SrCu2Ga [R-3m] by r2SCAN+rVV10 => atomic volume 20.4 Å^3/atom [experimental value: volume = 20.96 Å³/atom (diffraction)]
FeGe3S8F48 [C2/m] by r2SCAN+rVV10 => atomic volume 13.9 Å^3/atom
Fe9Co7 [Pm-3m] by r2SCAN+rVV10 => atomic volume 11.3 Å^3/atom
Zr2Ta2C3 [R-3m] by r2SCAN => atomic volume 13.4 Å^3/atom
Mg5Pd3 [I4/mcm] by r2SCAN+rVV10 => atomic volume 17.4 Å^3/atom
wurtzite ZnSe by r2SCAN => atomic volume 22.8 Å^3/atom [experimental value: volume = 22.39 Å³/atom (diffraction)]
Zr2Fe3Ge [P63/mmc] by r2SCAN => atomic volume 15.1 Å^3/atom
Ba5P4 [Cmce] by r2SCAN+rVV10 => atomic volume 32.3 Å^3/atom [experimental value: Ba5P4 (Pnma): volume = 32.10 Å³/atom (diffraction)]
Ni4Cu5 [I4/mmm] by PBEsol => atomic volume 10.8 Å^3/atom
PtCu6 [R-3m] by r2SCAN => atomic volume 12.1 Å^3/atom
Zn3In2F8 [R-3m] by r2SCAN => atomic volume 17.8 Å^3/atom
HfOsSi [Ima2] by r2SCAN => atomic volume 15.6 Å^3/atom
In24RhAs7Se24 [Cm] by r2SCAN+rVV10 => atomic volume 28.8 Å^3/atom
FeGa2Al6 [P4/nbm] by r2SCAN => atomic volume 16.5 Å^3/atom
KPrTiO4 [P-421m] by r2SCAN => atomic volume 14.0 Å^3/atom
ordered CdSe0.25S0.75 [P-43m] by r2SCAN => atomic volume 26.2 Å^3/atom
Cd2Si2SbP3 [C2] by r2SCAN+rVV10 => atomic volume 23.0 Å^3/atom
Fe6Ga2Al [P-3m1] by r2SCAN => atomic volume 12.3 Å^3/atom
PdZr7O16 [P1] by r2SCAN => atomic volume 11.4 Å^3/atom
CuHg2InSe4 [I-42m] by r2SCAN => atomic volume 26.9 Å^3/atom
NbCu3 [Pmmn] by r2SCAN => atomic volume 13.1 Å^3/atom
Be2GeSiN4 [Pc] by r2SCAN => atomic volume 8.8 Å^3/atom
Y2ZnS4 thiospinel by r2SCAN => atomic volume 23.6 Å^3/atom
Sc5O2 [C2/c] by r2SCAN => atomic volume 16.7 Å^3/atom
CsInI2 [P21/c] by r2SCAN+rVV10 => atomic volume 45.9 Å^3/atom
Mg [P63/mmc], without spin polarization by r2SCAN => atomic volume 23.5 Å^3/atom
In6ReO12 [R-3] by r2SCAN => atomic volume 12.3 Å^3/atom
Na2Rh12Sb7 [P-6] by r2SCAN => atomic volume 17.9 Å^3/atom
LiPdSn2 [R3m] by r2SCAN => atomic volume 21.3 Å^3/atom
ScInS3 [I41/amd] by r2SCAN+rVV10 => atomic volume 23.1 Å^3/atom
ZrTi2O [Cmmm] by r2SCAN+rVV10 => atomic volume 14.7 Å^3/atom
Gd2WO6 [P212121] by r2SCAN+rVV10 => atomic volume 13.3 Å^3/atom